{"compound": "rhombohedral Na2MgHgF6 (sodium magnesium mercury fluoride)", "space_group": "R3", "method": "optB86b-vdW", "remark": "doubtful: it includes the strain energy of another functional's geometry", "enthalpy of formation [eV per atom]": -2.69}
{"compound": "trigonal ZrCr2SiC4", "space_group": "P3m1", "method": "TPSS", "remark": "doubtful: the average over energy may be far from the value at the Fermi level itself, and can even change the other way", "density of electronic states g(E) within roughly 0.2 eV on either side of the Fermi level [states/eV per atom]": 0.481}
{"compound": "Ga4In2PSb5", "space_group": "P3m1", "system": "-1.2% biaxial strain in the (11-20) plane", "method": "r2SCAN meta-GGA", "strain perpendicular to the (11-20) plane [%]": 0.834}
{"compound": "orthorhombic ordered Bi2Te1.5S1.5", "space_group": "Pmn21", "system": "applied [010]–[100] shear of +1.5%", "expt.": "unstrained Bi2Te1.5S1.5 (alloy, R-3m): band gap = 0.2 eV (ARPES at 10-80 K)", "method": "r²SCAN+D3(BJ)", "theoretical electronic band gap [eV]": 0.94}
{"compound": "monoclinic C2BiO3", "space_group": "C2/m", "system": "(100) biaxial strain, ε = -0.8%", "method": "MACE-MPA-0+D3(BJ) (machine-learned potential)", "cell volume per atom [Å³ per atom]": 14.4}
{"compound": "orthorhombic lanthanum orthotantalate", "expt.": "LaTaO4 (monoclinic P21/c): electronic permittivity = 4.63 (ceramic, 300 K, infrared reflectivity fit)", "method": "DFT (PBEsol)", "lowest zone-center optical phonon frequency (negative if imaginary) [1/cm]": 55.46, "orientationally averaged electronic relative permittivity εr,∞": 5.151, "mean long-wavelength refractive index": 2.270}
{"compound": "HfSn3S4Se4", "space_group": "P3m1", "method": "rVV10", "enthalpy of formation [eV per atom]": -0.62}
{"compound": "rhombohedral Ge6SiC", "space_group": "R3m", "system": "+0.5% uniaxial deformation along [0001]", "method": "GFN1-xTB (tight binding)", "density of electronic states g(E) within roughly 0.2 eV on either side of the Fermi level [states/eV per atom]": 0.126, "ΔE vs. the undeformed cell [meV atom⁻¹]": 0.189, "tension-positive uniaxial stress [GPa]": 0.608}
{"compound": "cubic intermetallic Mg4LaY", "space_group": "F-43m", "system": "(110) biaxial strain, ε = -1.5%", "method": "r2SCAN meta-GGA", "lowest zone-center optical phonon frequency (negative if imaginary) [1/cm]": 74.68}
{"compound": "PbSi7C8", "space_group": "F-43m", "method": "mBJ", "me* [m_e]": 0.43}
{"compound": "Sn2PtS3Se3", "space_group": "Cm", "method": "DD-r²SCANH", "theoretical direct gap Eg,dir [eV]": 1.964}
{"compound": "MgGa2", "space_group": "R32", "expt.": "MgGa2 (phase not stated): formation enthalpy = -27.72 kJ/mol (derived from measured fusion and liquid mixing enthalpies, fusion and mixing calorimetry)", "method": "r2SCAN meta-GGA", "enthalpy of formation [eV per atom]": -0.02}